HSE06 hybrid DFT run on Al1 Sb1 [P4₂/mnm, #136] finished: theoretical band gap = 1.33 eV; vs observed: Al1 Sb1 (phase not stated): band gap = 1.65 eV (77 K, indirect)
DFT (PBEsol) run on Na1 P1 Zn1 [P6̄m2, #187] finished: electron effective mass = 0.40 electron masses
DFT (PBEsol) run on Al1 As1 Ga6 Sb6 [Imm2, #44], +1% uniaxial strain along [100], other dimensions held (remark: without LO-TO splitting) finished: highest zone-center phonon = 317 cm⁻¹
DFT (PBEsol) run on C4 Nb1 Si2 Ta1 [P3m1, #156], -3% biaxial strain in the (10-10) plane (remark: without LO-TO splitting) finished: highest zone-center phonon = 782 cm⁻¹
evGW0@PBEsol run on Ba2 I1 O6 Tl1 [R3̄, #148] finished: theoretical band gap = 3.86 eV
PBEsol+DMFT run on Mn1 Si1 Y1 [P4/nmm, #129] finished: theoretical band gap = 0.00 eV
HSE06 hybrid DFT run on ZnSe [R3m] finished: theoretical smallest direct gap = 2.363 eV; vs observed: ZnSe (F-43m): band gap = 2.8 eV (bulk)
PET-MAD-S 1.6 (machine-learned potential) run on Ag2CuGaF6 [C2/m] finished: formation energy = -1.89 eV per atom
HSE06 hybrid DFT run on ZrTiGe2Si2 [C2] finished: density of states within about 0.2 eV of the Fermi level = 0.299 states/eV per atom
r2SCAN meta-GGA run on Ga1 O4 V1 [I4₁/amd, #141], at 6 GPa finished: theoretical smallest direct gap = 3.201 eV
PET-OMAD-S (machine-learned potential) run on Cs4HgP2 [R-3m] finished: formation energy = -0.39 eV per atom
HSE06 hybrid DFT run on Ca1 Pt2 Sc1 Zn1 [I4̄m2, #119] finished: lowest optical phonon at the zone centre (negative if imaginary) = 86.03 cm⁻¹
HSE06 hybrid DFT run on LaNiCuGa [R3m] finished: volume = 19.1 Å³ per atom
DFT (PBEsol) run on In2 Ni3 Se2 [R3̄m, #166], -2.25% biaxial strain in the (11-20) plane finished: volume = 16.2 Å³ per atom
r2SCAN meta-GGA run on Fe2 I1 Li1 O6 [R3, #146] finished: lowest optical phonon at the zone centre (negative if imaginary) = 102.2 cm⁻¹
DFT (PBEsol) run on AgAlB4 [P6/mmm] finished: density of states within about 0.2 eV of the Fermi level = 0.144 states/eV per atom
DFT (PBEsol) run on Pd1 Pt1 Ru2 [P4/mmm, #123] finished: bulk modulus = 294 GPa
r2SCAN meta-GGA run on Mg1 O3 Zn2 [P3m1, #156], at 10 GPa finished: theoretical smallest direct gap = 1.885 eV; vs observed: Mg1 O3 Zn2 (alloy, P63mc): band gap = 3.99 eV (film, optical transmission)
PBEsol+DMFT run on Co1 Ni1 P1 [P4/nmm, #129] finished: largest lasting moment of a d shell in the paramagnet = 0.057 μB, largest instantaneous moment of a d shell = 1.356 μB, mass enhancement of the quasiparticles = 1.328
r2SCAN0 run on Ge9 Si1 [I4̄m2, #119], +1.6% uniaxial strain along [110] finished: theoretical band gap = 1.56 eV
MACE-MPA-0 (machine-learned potential) run on Au1 Ni1 Pd1 Sn2 [P3m1, #156] finished: shear modulus (Hill average) = 17.62 GPa, Young's modulus (Hill average) = 49.94 GPa, elastic constant C11 = 127.4 GPa, elastic constant C12 = 98.35 GPa, elastic constant C13 = 67.05 GPa, elastic constant C33 = 188.6 GPa
DFT (PBEsol) run on Ag3AuS2 [R32] finished: theoretical band gap = 1.02 eV
r2SCAN meta-GGA run on As1 P1 Zn1 [C2, #5] finished: volume = 20.0 Å³ per atom
DFT (PBEsol) run on C2 Nb1 W1 [R3m, #160] finished: formation energy = -0.27 eV per atom